First-principles data

formula, symmetry, case, functional, remark, result, lab value
rock-salt CaSe, Fm-3m, -, revPBE+D3, -, TO phonon frequency at Γ 192 cm⁻¹, zone-centre TO phonon = 168 cm⁻¹
wurtzite-derived Zn2PN3, -, -, rVV10, -, formation energy -0.40 eV atom⁻¹, -
ceria (cerium(IV) oxide), #225, -, HSE06 hybrid DFT, -, calculated E_gap 3.63 eV, band gap = 3.2 eV (cubic)
ilmenite magnesium metatitanate, -, -, vdW-DF2, -, C33 249 GPa; C44 69.9 GPa; C66 89.6 GPa, -
PrAs, Fm-3m, -, optB88-vdW, -, atomic volume 28.1 A^3/atom, volume = 26.96 Å³/atom (diffraction)
α-pentatantalum trisilicide, #140, -, RPBE, -, cell parameter a 6.585 angstrom; lattice constant c 12.000 angstrom, "a = 6.503, c = 11.849 Å (tetragonal, second form)"
cubic metallic lead (Pb), #225, -, rVV10, -, cell parameter a 5.069 angstrom, a = 4.949 Å (293 K)
tetragonal terbium vanadate (TbVO4), #141, -, DFT (PBE), -, atomic volume 13.8 A^3/atom, volume = 13.58 Å³/atom (diffraction)
cubic Laves phase GdPt2, -, -, rVV10, in its own antiferromagnetic order, magnetic moment 0.00 μB per atom, saturation moment per atom = 2.26 μB
stannite-type CZGSe, -, -, r²SCAN+rVV10, -, cell parameter a 5.551 angstrom; lattice constant c 11.144 angstrom, "a = 5.61 Å (reported as stannite, Cu/Zn disorder likely, X-ray diffraction)"
monoclinic Ca5(BO3)3F, #8, on the r2SCAN structure, HSE06 hybrid DFT, -, calculated Eg (direct) 6.04 eV, -
AlB2-type magnesium diboride, #191, -, r²SCANh, -, compression modulus 154 GPa, "bulk modulus = 143.9 GPa (ceramic, resonant ultrasound spectroscopy)"
CaC2-type lutetium dicarbide, #139, -, BLYP, -, atomic volume 13.5 A^3/atom, -
rock-salt lithium chloride, -, -, LAK, -, calculated Eg (direct) 7.59 eV, band gap = 9.33 eV
half-Heusler HfNiSn, F-43m, -, r2SCAN meta-GGA, -, compression modulus 138 GPa, -
monoclinic CsSbSe2, #14, -, LAK, -, calculated E_gap 1.65 eV, -